Calculated properties

Formula; Symmetry; Case; Theory; Remark; Result; observed
orthorhombic ruthenium sesquisilicide; -; +1.8% shear strain between [001] and [100]; PBEsol; -; mean electron effective mass 1.30 m_e; unstrained Ru2Si3 (orthorhombic, Pbcn): electron mass 3.9 m_e (derived from temperature dependence of transport, Hall mobility and Seebeck)
thallium nickel fluoride (Tl2NiF5); Cmcm, No. 63; -; PBE+U; -; largest spin moment on one atom 1.780 μB; -
Si3Ge2Sn; P3m1, No. 156; -; r²SCAN+rVV10; doubtful: it includes the strain energy of another functional's geometry; formation energy 0.10 eV/atom; -
tungsten molybdenum sulfide (WMoS4); P-6m2, No. 187; +3% biaxial strain in the (0001) plane; PBE+D3(BJ); -; volume 18.2 Å³/atom; -
AlGa2As2Sb; P3m1, No. 156; +1.5% uniaxial strain along [11-20], other dimensions held; PET-OMat-S (machine-learned potential); -; lowest optical phonon at the zone centre (negative if imaginary) 46.72 cm⁻¹; -
sodium iron trifluoride; Cmcm, No. 63; no spin; PBEsol; -; volume 10.5 Å³/atom; NaFeF3 (Cmcm): volume 11.95 Å³/atom (300 K, diffraction)
Sn4S3Se5; Cm, No. 8; -3% biaxial strain in the (010) plane; rev-vdW-DF2; -; "longest distance from S to its first shell of neighbours 2.649 Å; strain normal to the (010) plane 1.572 %"; -
Hg3S2Te; C2, No. 5; +1.2% biaxial strain in the (100) plane; rVV10; -; computed band gap 0.54 eV; -
ZrNbMn intermetallic; Imma, No. 74; -; PBE; -; "lattice constant a 5.299 Å; lattice constant b 5.521 Å; lattice constant c 7.092 Å; density 7.653 g/cm³; mean distance to the nearest neighbour 2.708 Å; shortest distance from Nb to its first shell of neighbours 2.608 Å"; -
ZrNbRu2Si2; Pm; at 8 GPa; r2SCAN; -; volume 14.8 Å³/atom; -
Mg3ZnO4; Pm-3m; -1.6% biaxial strain in the (001) plane; PBE; -; "energy relative to the unstrained cell 4.868 meV/atom; mean in-plane stress, positive in tension -4.973 GPa"; -
cubic ZrO2; Fm-3m; -; HSEsol; -; computed band gap 4.96 eV; band gap 5.8 eV (cubic fluorite, indirect)
cubic STO; -; started as Pmmm; LDA; -; computed smallest direct gap 2.137 eV; smallest direct gap 3.75 eV (cubic perovskite, Γ-Γ)
HfZrSi2O8; I-4; +2% uniaxial strain along [001], other dimensions held; HSE06; -; computed band gap 6.12 eV; -
calcium zinc oxide (CaZnO2); P3m1, No. 156; +2% biaxial strain in the (0001) plane; revPBE+D3(BJ); -; computed smallest direct gap 2.359 eV; -
SnGe3Se4; -; sheet, -1.6% biaxial strain in its plane; PBE+SOC; doubtful; ionization energy 4.18 eV; -
HgZn3S4; P3m1; +1.5% biaxial strain in the (0001) plane, other dimensions held; PBE; -; computed smallest direct gap 0.742 eV; -
2H-tin disulfide; -; -3.6% biaxial strain in the (0001) plane; HSE06; -; computed smallest direct gap 2.732 eV; unstrained SnS2 (CdI2 type (C6), P-3m1): smallest direct gap 2.88 eV (direct transition, optical absorption)
Zn3SSe2; Cmc21; -; PBEsol; -; mean electron effective mass 0.12 m_e; -
Sr3Sn2O7; I4/mmm; -; r²SCAN+SOC; -; hole mass (harmonic mean over directions) 1.346 m_e; -
PbO-type iron(II) telluride; -; -; LDA; -; "density of states within about 0.2 eV of the Fermi level 0.669 states/eV per atom; mean Fermi velocity 3.264 10⁵ m/s; spin polarisation near the Fermi level 28.81 %; largest spin moment on one atom 2.354 μB"; ordered moment 2 μB (for Fe, approximate value, slight excess Fe, neutron diffraction)
Fe2Co3Cu3 intermetallic; P4mm, No. 99; +2.4% biaxial strain in the (001) plane; LDA; -; "density of states within about 0.2 eV of the Fermi level 0.809 states/eV per atom; spin polarisation near the Fermi level -56.51 %; largest spin moment on one atom 2.746 μB"; -
hafnium tantalum niobium nitride (HfTaNb2N4); Pmm2, No. 25; -1% biaxial strain in the (001) plane; PET-OMat-S (machine-learned potential); -; "energy relative to the unstrained cell 4.330 meV/atom; mean in-plane stress, positive in tension -6.351 GPa"; -
Cu2In intermetallic; P6_3/mmc, No. 194; on the lattice of Au2In; optB86b-vdW; -; density of states within about 0.2 eV of the Fermi level 0.313 states/eV per atom; -